DFT results

crystal; symmetry; system; theory; result; expt.
Al2SnTe; I-42d; (110) face; RPBE; energy of hydrogen adsorption with the revised Perdew–Burke–Ernzerhof (RPBE) functional 0.00 eV; -
Fe3Co5; P4/mmm; -; r2SCAN; "ρ 8.49 g cm⁻³; energy relative to the most stable decomposition products 8 meV/atom; cohesive energy per atom 4.86 eV atom⁻¹; DOS at the Fermi level 0.57 per eV per atom"; -
Ta2Te; P4/nmm; -; r²SCAN+rVV10; B0 73 GPa; -
Y16TiMo15O48; P-1; -; r2SCAN; net magnetization 0.03 μB per atom; -
LaPdZn11; C2/m; -; r2SCAN; average formation energy E_f for a vacancy set 0.91 eV; -
MoNiP; Pnma; -; r2SCAN; atomic volume 12.2 A^3/atom; MoNiP (P-62m): volume = 12.24 Å³/atom (diffraction)
NiPdGe; Pnma; (112) face, spin-paired calculation; r2SCAN; electron work function 4.86 eV; -
Li2CaO2; P-3m1; -; r²SCAN+U ΔSCF; Stokes shift of the Eu²⁺ emission 0.37 eV; -
Ti2V4O9; P-3c1; -; HSE06; computed band-gap energy 1.49 eV; -
Ho3Cu2Ga3; Cmcm; (001) face; RPA, on RPBE's structures; adsorption energy of CO in the random phase approximation -2.31 eV; -
SrRhPb; Pnma; neutral V_Sr, at the Sr-rich extreme; r2SCAN; formation energy E_f 2.66 eV; -
Tl2Ti4O9; C2/m; -; r2SCAN; enthalpy of formation -2.85 eV atom⁻¹; -
Ba8HfTi7O24; I4mm; -; r²SCAN+U; enthalpy of formation -3.45 eV atom⁻¹; -
LuTi7V16O32; I-42m; -; r²SCAN+U; "ρ 4.88 g cm⁻³; energy relative to the most stable decomposition products 13 meV/atom; DOS at the Fermi level 0.16 per eV per atom"; -
Ba2ZnP2; Ibam; -; r²SCAN+rVV10; net magnetization 0.00 μB per atom; -
CdGa2SnN4; I-42m; -; r2SCAN; enthalpy of formation -0.20 eV atom⁻¹; -
GdIBr2; C2/m; -; r²SCAN+rVV10; enthalpy of formation -1.92 eV atom⁻¹; -
Gd3AuO6; P-1; -; r2SCAN; "ρ 9.01 g cm⁻³; energy relative to the most stable decomposition products -14 meV/atom; cohesive energy per atom 6.16 eV atom⁻¹"; -
YCuTe2; P3m1; (01-12) face; r²SCAN+rVV10; surface energy γ 0.49 J/m^2; -
SrZnO2; Pnma; (101) face; the study of adsorption in HSE06+D4 (starting from r²SCAN's structures); H* adsorption energy ΔE_ads (hybrid DFT, HSE06+D4) 0.369 eV; -
CaIn2F8; C2/m; -; HSE06; computed direct band gap 6.96 eV; -
Nb5Si4; Pnma; -; r2SCAN; B0 197 GPa; -
Ti4SnO10; P4_2/mnm; -; HSE06; computed direct band gap 3.46 eV; -
Ca8Ge7SiO24; P-1; -; r²SCANh; "ρ 5.10 g cm⁻³; energy relative to the most stable decomposition products 86 meV/atom"; -